Formula, Space group, Case, measured, Theory, Remark, Result
PtPdSbAs, "P3m1, #156", -, -, GGA-PBE, -, E_form -0.34 eV per atom
TiV2NbO8, Pm, -2% biaxial strain in the (010) plane, -, PET-OMat-S (machine-learned potential), -, cell volume per atom 17.3 Å^3/atom
MoWS4, -, 2D form, -, PBE0@PBE, -, calculated lowest direct band-gap energy E_dir 3.087 eV
ZrTiSr2O6, "I4/m, #87", -, -, GGA-PBEsol, doubtful, directionally averaged hole effective mass (harmonic mean) 1.854 m0
Sn2GePb, "Pmm2, #25", [010]–[001] shear strain: +2.4%, -, GGA-PBEsol, -, mean density of states in a window of roughly ±0.2 eV centred on E_F 0.148 states/eV per atom; strain energy per atom 1.578 meV/atom; stress in shear 0.625 GPa
MgO (magnesium oxide), -, -, bulk modulus = 164 GPa, LAK, -, bulk modulus K 171 GPa
Sn2SrCaO6, "P4/mmm, #123", pressurized to 12 GPa, -, PET-OMAD-S (machine-learned potential), without LO-TO splitting, maximum zone-center phonon frequency (no LO-TO splitting) 895 cm^-1
Sn2MgPb2Te5, "P4mm, #99", -, -, r2SCAN meta-GGA, -, calculated VBM–CBM gap 0.00 eV
MoVNbSc, "Pm, #6", -, -, PET-OMAD-S (machine-learned potential), -, bulk modulus K 135 GPa
ZnMgO2, "R-3m, #166", ε_biax = +1% in the (0001) plane, -, WC, -, m_e* 0.25 m0
CaMgF4, Cmmm, "+3.6% uniaxial strain along [100], other dimensions held", -, DFT-LDA, -, "strain energy per atom 9.322 meV/atom; σ (uniaxial, tension positive) 6.158 GPa"
InGaSe2, I4cm, -, -, HSEsol, -, calculated VBM–CBM gap 0.00 eV